rVV10 run on SrCaHfAlO6 [F-43m] finished: calculated bandgap = 0.00 eV
DFT-LDA run on alpha-MoSi2 [I4/mmm] finished: mean atomic volume = 13.1 Å^3/atom; vs experiment: volume 13.42 Å³/atom (diffraction)
GGA-PBEsol run on Li3Fe3TeO8 [R-3m] (remark: doubtful) finished: density of states N(E) averaged over approximately EF ± 0.4 eV = 0.398 states/eV per atom, spin polarization around the Fermi energy = -86.27 %
GGA-PBEsol run on Hg2ZnS2Se [I-4m2] finished: enthalpy of formation = -0.37 eV/atom
PW91 run on Mo3Se4, freestanding sheet finished: calculated bandgap = 0.00 eV
GGA-PBE run on BaFeCO2 [P4/mmm] finished: mean atomic volume = 13.0 Å^3/atom
GGA-PBEsol run on HfGe2Si3N8 [Cm], +0.8% axial strain in the [001] direction finished: E_strained − E_unstrained = 0.714 meV/atom, axial stress under uniaxial loading (tensile positive) = 3.110 GPa
RPBE run on GeSiS4 [I-4], +3.6% uniaxial strain along [110] finished: mean atomic volume = 26.6 Å^3/atom
EAM (force field) run on ordered W0.5Mo0.5 [C2/m], +1% axial strain in the [010] direction finished: mean atomic volume = 15.9 Å^3/atom
GGA-PBEsol run on VNb2WC4 [Pmm2] finished: mean atomic volume = 10.5 Å^3/atom
GGA-PBEsol run on Rb4Au7Sn2 [R-3m], +0.75% axial strain in the [0001] direction finished: density of states N(E) averaged over approximately EF ± 0.4 eV = 0.250 states/eV per atom, E_strained − E_unstrained = 0.181 meV/atom, axial stress under uniaxial loading (tensile positive) = 0.301 GPa
r²SCAN run on B2 ZrRu [Pm-3m], +2.4% (001) biaxial strain, out-of-plane dimension fixed finished: density of states N(E) averaged over approximately EF ± 0.2 eV = 0.273 states/eV per atom, mean Fermi speed = 6.751 10⁵ m/s, E_strained − E_unstrained = 27.74 meV/atom, half-trace of the in-plane stress tensor (compression negative) = 10.21 GPa